DFT results

3R-InAgO2 by AM05 → calculated widest gap near the Fermi level 0.252 eV, calculated gap between filled and empty levels 0.252 eV [lab value: band gap = 2.05 eV (3-layer polytype, powder, diffuse reflectance)]
InGa4N5 (Cm), neutral N vacancy (site 4 of 5), 30-atom cell by r2SCAN+D3(BJ) → calculated widest gap near the Fermi level 2.279 eV, calculated gap between filled and empty levels 0.000 eV [lab value: InGa4N5 (alloy, P63mc): band gap = 2.58 eV (film, 51 nm, band-edge photoluminescence peak)]
V2MgO6 (C2/m), Nb_V defect, sublattice concentration 1/12 by HISS (remark: doubtful: a label or description may not fit the structure that was computed) → calculated widest gap near the Fermi level 4.910 eV, calculated gap between filled and empty levels 4.910 eV
AlGa4ScN6 (P3m1), neutral V_N defect (site 4 of 6), periodic cell with 36 atoms by GW (G0W0 from r2SCAN) → calculated widest gap near the Fermi level 1.508 eV, calculated gap between filled and empty levels 1.240 eV